{"compound": "2H-MoSe₂", "space_group": "P6₃/mmc, #194", "method": "r2SCAN+D4", "static dielectric constant": 13.2, "measured": "static permittivity 17.8 (2H, in the basal plane, infrared reflectivity)"}
{"compound": "zincospiroffite (Zn₂Te₃O₈)", "method": "HSE06", "static dielectric constant": 15.7, "measured": "static permittivity 16.2 (ceramic, at 4.9 GHz)"}
{"compound": "KI", "space_group": "Fm-3m", "method": "PBEsol", "static dielectric constant": 5.5, "measured": "static permittivity 4.94 (cubic, at 2 MHz)"}
{"compound": "oldhamite (CaS)", "method": "r2SCAN+D4", "static dielectric constant": 10.6, "measured": "static permittivity 9.3"}
{"compound": "fluorite-type BaF₂", "method": "r2SCAN", "static dielectric constant": 7.7, "measured": "static permittivity 7.3 (at 2 MHz)"}
{"compound": "CaWO4", "space_group": "I41/a", "method": "PBE+D3", "static dielectric constant": 11.1, "measured": "static permittivity 10.7 (powder, microwave permittivity measurement)"}
{"compound": "CdIn2S4", "space_group": "Fd-3m", "method": "HSE06", "static dielectric constant": 12.5, "measured": "static permittivity 17"}
{"compound": "Na₂W₂O₇", "space_group": "Cmce, #64", "method": "r2SCAN0", "static dielectric constant": 8.2, "measured": "static permittivity 8.1 (ceramic, microwave frequency)"}
{"compound": "1T-ZrS₂", "method": "PBE", "static dielectric constant": 33.0, "measured": "static permittivity 34.5 (CdI2 type, in the basal plane, 298 K, infrared reflectance)"}
{"compound": "Ba₂TbNbO₆", "space_group": "I4/m, #87", "method": "BLYP", "static dielectric constant": 59.7, "measured": "Ba(Tb0.5Nb0.5)O3 (alloy, complex perovskite): static permittivity 39 (at microwave frequency)"}
{"compound": "rock salt LiBr", "method": "r2SCAN+rVV10", "static dielectric constant": 12.4, "measured": "static permittivity 13.23 (293 K)"}
{"compound": "Bi₂O₂Se", "space_group": "I4/mmm, #139", "method": "PBE+D3", "static dielectric constant": 143.0, "measured": "static permittivity 510 (in the basal plane, oscillator fit to far-infrared reflectivity)"}
{"compound": "NbSbO4", "space_group": "Pna21", "method": "r2SCAN", "remark": "with the DFT code's ε∞", "static dielectric constant": 62.6}
{"compound": "pyrite FeS₂", "space_group": "Pa-3, #205", "method": "B3LYP", "static dielectric constant": 9.9, "measured": "static permittivity 26.31 (infrared reflectivity oscillator fit)"}
{"compound": "PbO", "space_group": "P4/nmm", "method": "PBE0", "static dielectric constant": 13.7, "measured": "static permittivity 25.9 (tetragonal)"}
{"compound": "Ca₃ZrSi₂O₉", "space_group": "P2₁/c, #14", "method": "PBEsol", "static dielectric constant": 12.6, "measured": "static permittivity 10.6 (cuspidine, ceramic, microwave frequency)"}